First-principles data

| crystal | symmetry | functional | result | measured |
|---|---|---|---|---|
| KNaWO2F4 | P4/nmm | r²SCAN | distance to the next valence band 0.00 eV | - |
| elpasolite Cs2NaBiCl6 | - | r²SCAN | r2SCAN gap without the coupling 4.20 eV | optical gap = 3.1 eV (powder, diffuse reflectance) |
| MgPdAuZn | Pmmm | r²SCAN | resistivity times mean free path along worst axis 9.33 ×10⁻¹⁶ Ω m² | - |
| K2CaSnBr6 | R3 | r²SCAN+rVV10 | electron mass (in the ab plane) 1.4 m_e; electron mass (along c) 1.2 m_e | - |